Computed values

Calculations on tetragonal YLuLi2O4 (I-4m2) with PBE0 yield a calculated smallest direct gap of 6.55 eV, a calculated Eg (with SOC) of 6.46 eV, a calculated density of 5.74 g/cm3 and a signed distance to the hull of all other phases (positive above) of 25 meV per atom.
Calculations on rhombohedral HfMgO3 (R-3) with hybrid DFT (HSE06) yield a calculated smallest direct gap of 6.80 eV, a calculated Eg (with SOC) of 6.75 eV, a calculated density of 7.25 g/cm3 and a signed distance to the hull of all other phases (positive above) of 55 meV per atom.
Calculations on cubic SnZr3O8 (P-43m) with hybrid DFT (HSE06) yield a calculated smallest direct gap of 5.81 eV and a calculated Eg (with SOC) of 5.77 eV.
Calculations on RbSbO2 (P3121) with DFT (r2SCAN) yield a calculated smallest direct gap of 1.27 eV.
With hybrid DFT (HSE06), we obtain for orthorhombic Mo3Al2O12 a calculated smallest direct gap of 5.48 eV, a calculated Eg (with SOC) of 5.42 eV, a calculated density of 3.39 g/cm3 and a signed distance to the hull of all other phases (positive above) of -56 meV per atom.
Calculations on chalcopyrite AlCuS2 (I-42d) with hybrid DFT (HSE06) yield a calculated smallest direct gap of 3.15 eV, a calculated density of 3.44 g/cm3 and a signed distance to the hull of all other phases (positive above) of -89 meV per atom. In experiments on AlCuS2 (I-42d), the band gap is 3.49 eV (300 K, optical) and the density is 3.47 g/cm³ (chalcopyrite).
Calculations on orthorhombic BeGe2O5 (Pnnm) with hybrid DFT (HSE06) yield a calculated smallest direct gap of 5.10 eV.
Calculations on orthorhombic AlLa2P3 (Pnma) with hybrid DFT (HSE06) yield a calculated smallest direct gap of 0.21 eV.
With hybrid DFT (HSE06), we obtain for rhombohedral Cd2Ca7BaO10 (R-3m) a calculated smallest direct gap of 3.90 eV, a calculated Eg (with SOC) of 3.89 eV, a calculated density of 4.68 g/cm3 and a signed distance to the hull of all other phases (positive above) of 45 meV per atom.
With hybrid DFT (HSE06), we obtain for YAgZrF8 (C2/c) a calculated smallest direct gap of 6.04 eV, a calculated Eg (with SOC) of 5.89 eV, a calculated density of 5.13 g/cm3 and a signed distance to the hull of all other phases (positive above) of 15 meV per atom.
Calculations on trigonal Si4O7Te (P-3m1) with hybrid DFT (HSE06) yield a calculated smallest direct gap of 4.52 eV.
Calculations on triclinic ReLiO4 (P-1) with hybrid DFT (HSE06) yield a calculated smallest direct gap of 5.47 eV.
Calculations on monoclinic AlCaLiN2 (P21/c) with hybrid DFT (HSE06) yield a calculated smallest direct gap of 4.04 eV.
Calculations on rhombohedral Cu3LaS3 (R-3) with HSE06+D3 yield a calculated smallest direct gap of 2.52 eV, a calculated Eg (with SOC) of 2.10 eV, a calculated density of 5.59 g/cm3 and a signed distance to the hull of all other phases (positive above) of 33 meV per atom.
Calculations on rhombohedral NdKS2 (R-3m) with hybrid DFT (HSE06) (remark: 4f levels left out) yield a calculated smallest direct gap of 3.65 eV.
With hybrid DFT (HSE06), we obtain for monoclinic TiTl2O5 (C2/c) a calculated smallest direct gap of 2.38 eV and a calculated Eg (with SOC) of 2.32 eV.
With hybrid DFT (HSE06), we obtain for triclinic TiCs2P4O13 (P-1) a calculated smallest direct gap of 4.53 eV, a calculated Eg (with SOC) of 4.52 eV, a calculated density of 3.25 g/cm3 and a signed distance to the hull of all other phases (positive above) of -3 meV per atom.
Calculations on monoclinic SiO2 (C2/m) with hybrid DFT (HSE06) yield a calculated smallest direct gap of 7.65 eV. As measured, SiO2 (P42/mnm) has an optical gap of 8.75 eV (single crystal, 290 K, optical absorption threshold).
Calculations on monoclinic Zr3Hf3O10Se2 (Pc) with hybrid DFT (HSE06) yield a calculated smallest direct gap of 2.40 eV.
Calculations on 4H-SiC with hybrid DFT (HSE06) yield a calculated smallest direct gap of 4.38 eV, a calculated density of 3.24 g/cm3 and a signed distance to the hull of all other phases (positive above) of -276 meV per atom. In experiments on it, the density is 3.21 g/cm³ (4H). In experiments on SiC (3C, F-43m), the smallest direct gap is 6.0 eV (298 K).
Calculations on orthorhombic PdK2Te2 (Immm) with hybrid DFT (HSE06) yield a calculated smallest direct gap of 1.93 eV and a calculated Eg (with SOC) of 0.78 eV.
Calculations on CaMgAsI (P3m1) with hybrid DFT (HSE06) yield a calculated smallest direct gap of 2.83 eV.
Calculations on bixbyite-type Bi2O3 with hybrid DFT (HSE06) yield a calculated smallest direct gap of 2.71 eV, a calculated density of 9.08 g/cm3 and a signed distance to the hull of all other phases (positive above) of 129 meV per atom. Experiment gives Bi2O3 (bismite, P21/c) a density of 9 g/cm³. Experiment gives Bi2O3 (β, tetragonal, P-421c) a band gap of 2.58 eV.
With hybrid DFT (HSE06), we obtain for monoclinic Mo2MgO7 (P21/c) a calculated smallest direct gap of 5.11 eV.